{"formula": "YAlC", "sg": "No. 63", "xc": "r2SCAN+rVV10", "volume [A^3/atom]": 16.3}
{"formula": "V2RuIr", "sg": "No. 139", "case": "element: V", "xc": "DFT (PBE)", "main component Vzz of the vanadium EFG tensor [10²¹ V/m²]": 0.59, "field-gradient asymmetry (Vxx − Vyy)/Vzz at the V nucleus": 0.00, "⁵¹V quadrupolar coupling constant [MHz]": 0.75, "frequency of the highest vanadium-51 nuclear quadrupole resonance (NQR) line [MHz]": 0.16}
{"formula": "Zr2Cu2Ga", "sg": "No. 127", "xc": "PBEsol with the coupling to phonons", "electronic heat capacity coefficient γel [mJ/(mol K²)]": 11.77}
{"formula": "Ge2TeSe", "sg": "P63mc", "case": "temperature: 600, bands: hse06, carriers: holes, doping: 19", "xc": "AMSET without the carriers' screening of phonons (r2SCAN's bands fitted to HSE06's, with spin-orbit coupling)", "μh (AMSET, 600 K, second-best axis) [cm² V⁻¹ s⁻¹]": 84, "fraction of hole scattering due to polar phonons in the pure crystal at 600 K [%]": 89, "polar optical phonon scattering rate of holes in the pure crystal at 600 K [per ps]": 42.0, "AMSET-predicted p-type electrical conductivity at a carrier density of 10¹⁹ cm⁻³ and T = 600 K [S/cm]": 105, "Seebeck coefficient calculated with AMSET at 600 K and a hole concentration of 10¹⁹ cm⁻³ [μV/K]": 306}
{"formula": "KHgAs", "sg": "Cmcm", "xc": "HSE06 hybrid DFT", "calculated bandgap [eV]": 1.13, "expt.": "KHgAs (P63/mmc): band gap = 0.14 eV (single crystal, thermal activation fit of resistivity)"}
{"formula": "KV3O6(SeO3)(TeO3)", "sg": "P63", "xc": "r2SCAN meta-GGA", "calculated Eg^dir [eV]": 2.92}
{"formula": "Mg3In2N4", "sg": "No. 164", "xc": "r2SCAN meta-GGA", "low-frequency dielectric constant": 21.5}
{"formula": "LiRuGa2", "sg": "No. 123", "xc": "DFT (PBEsol)", "volume [A^3/atom]": 13.5, "expt.": "LiRuGa2 (Fm-3m): volume = 14.03 Å³/atom (diffraction)"}
{"formula": "TaNbB4", "sg": "No. 47", "case": "compare: mixture", "xc": "PBE against the same mixture", "PBE energy relative to the mixture of competing phases [meV atom⁻¹]": 19}
{"formula": "N3Br", "sg": "Pmc21", "xc": "r2SCAN+D4", "enthalpy of formation [eV per atom]": 0.82}
{"formula": "SrHf2S4", "sg": "P2/m", "xc": "r2SCAN meta-GGA", "photon-energy span of the optically clear window above the lowest-lying plasmon mode [eV]": 0.00, "photon-energy span of the hyperbolic band [eV]": 1.11, "metric chroma (C*)": 18, "CIELAB lightness": 44, "CIE a*": 9, "yellowness (b*)": -15}
{"formula": "Li2NiP2", "sg": "Cmcm", "xc": "HSE06 hybrid DFT", "calculated bandgap [eV]": 1.11}
{"formula": "BaSr2Ca", "sg": "No. 123", "xc": "r2SCAN meta-GGA", "volume [A^3/atom]": 54.8}
{"formula": "NaGe3P3", "sg": "Pmc21", "xc": "r2SCAN, of the electrons alone, at long wavelengths", "birefringence": 0.557, "n": 2.936}
{"formula": "InGeTe3", "sg": "No. 148", "xc": "a calculation of effective masses (r2SCAN on HSE06+D3's structure, without spin-orbit coupling)", "avg. mh* [m_e]": 0.48, "electron density-of-states effective mass [m_e]": 0.34, "electron effective mass in the lightest direction [m_e]": 0.27, "m*e along the heaviest axis [m_e]": 0.39, "CB to CB+1 separation ΔE at the CBM k-point [eV]": 1.27, "DOS effective mass md* for holes [m_e]": 1.99}
{"formula": "Nb2Ni7Ga5", "sg": "No. 164", "xc": "PBEsol, quasi-harmonic to first order", "direction-averaged linear CTE at room temperature from PBEsol [ppm/°C]": 13.0, "PBEsol mean coefficient of linear thermal expansion (CLTE) between 300 and 1000 K [ppm/°C]": 13.7, "mode-averaged Grüneisen parameter at room temperature calculated with the PBEsol functional": 2.32, "PBEsol temperature derivative of pressure at constant volume at room temperature [MPa/K]": 7.23}
{"formula": "MgZr3P4", "sg": "No. 221", "xc": "r2SCAN meta-GGA", "room-temperature resistivity [uOhm cm]": 30.0}
{"formula": "Ra2SrCl6", "sg": "No. 139", "xc": "r2SCAN+rVV10", "volume [A^3/atom]": 32.5}
{"formula": "BiAuO3", "sg": "No. 2", "xc": "r2SCAN+D4", "net magnetization [μB/atom]": 0.00}
{"formula": "Y6Cu3I25", "sg": "No. 8", "xc": "r2SCAN+rVV10", "enthalpy of formation [eV per atom]": -1.13}
{"formula": "CsKAu", "sg": "No. 62", "xc": "r2SCAN, from the optical spectrum", "free-carrier plasma energy [eV]": 2.02}
{"formula": "PI3", "sg": "P31m", "xc": "rev-vdW-DF2", "calculated Eg^dir [eV]": 1.94}
{"formula": "AgGaSiSe4", "sg": "No. 82", "xc": "r2SCAN meta-GGA", "crystal density [g cm⁻³]": 4.98, "E_coh [eV per atom]": 3.46, "expt.": "AgGaSiSe4 (orthorhombic): density = 5.003 g/cm³ (180 K, calculated from X-ray cell)"}
{"formula": "LiBaSb", "sg": "No. 194", "xc": "r2SCAN meta-GGA", "volume [A^3/atom]": 32.1, "expt.": "volume = 31.22 Å³/atom (293 K, diffraction)"}